Simulation summary

| Compound | Symmetry | Theory | V/N [Å³ per atom] | measured |
|---|---|---|---|---|
| Bi2O3 | I213 | r2SCAN | 23.2 | Bi2O3 (P-421c): volume 16.91 Å³/atom (diffraction) |
| NaReSiO6 | P312 | r2SCAN | 11.7 | - |